First-principles data

Formula  Space group  Case  Theory  Remark  ΔEf [eV atom⁻¹]  measured
Mg2STe  Pmn21  -  DFT-LDA  -  -1.1  -
Li6AgZn  R-3m  -  DFT (PBEsol)  -  -0.1  -
Sc2AlInN4  Pmm2  -  PET-OMAD-S (machine-learned potential)  -  -1.2  -
vacancy-ordered double perovskite Cs2SnBr6  Fm-3m  -  rSCAN  -  -1.5  -
AgGaBr4  Cmcm  -  PBE+D3(BJ)  -  -0.8  -
In2SeS  P63mc  2D slab, 1 monolayer  PET-MAD-S 1.6+D3(BJ) (machine-learned potential)  -  -0.6  -
Ru3Ti2Al  P-3m1  -  DFT (PBEsol)  -  -0.8  -
Ba2N  R-3m  -  DFT (PBE)  doubtful  -0.4  -
TaSiC2  P3m1  -  MS2  -  0.2  -
GeSb2Se4  R3m  -  LAK  doubtful: it includes the strain energy of another functional's geometry  -0.1  -
tetragonal Sr2MgWO6  -  -  DFT (PBE)  -  -2.8  -
Cd4Hg2S3Se3  P3m1  -  PBEsol+D3(BJ)  doubtful: it includes the strain energy of another functional's geometry  -0.4  -
rutile VO2  P42/mnm  -  DFT (PBE)  doubtful: it includes the strain energy of another functional's geometry  -2.4  formation enthalpy = -713 kJ/mol, or -2.46 eV/atom (tetragonal)
BiSb3Se6  Cm  2D slab, 1 monolayer  rev-vdW-DF2  -  -0.2  -
Sn2Pb2Se3S  I4/mmm  -  DFT (PBE)  doubtful: it includes the strain energy of another functional's geometry  -0.5  -
YSc2N3  C2/m  -  PET-OMat-S (machine-learned potential)  -  -1.9  -
HfSn2Te5Se  -  2D slab  PET-MAD-S 1.6 (machine-learned potential)  -  -0.5  -
Sc2GeSiO7  Cm  -  MACE-MPA-0 (machine-learned potential)  -  -3.0  -
InSb  -  -  DFT (PBEsol)  -  -0.1  formation enthalpy = -30.5 kJ/mol, or -0.158 eV/atom
BiSbSeTe2  P2/m  2D slab, 1 monolayer  optB88-vdW  -  -0.2  -
ZrSnSe4  P2/m  -  DFT-LDA  doubtful: it includes the strain energy of another functional's geometry  -0.8  -
Al3GaO6  Cm  -  LAK  doubtful: it includes the strain energy of another functional's geometry  -3.0  -
TiTaSi4  C2/m  -  DFT (PBE)  -  -0.4  -
Ga5As4Sb  R3m  -  AM05  doubtful: it includes the strain energy of another functional's geometry  -0.3  -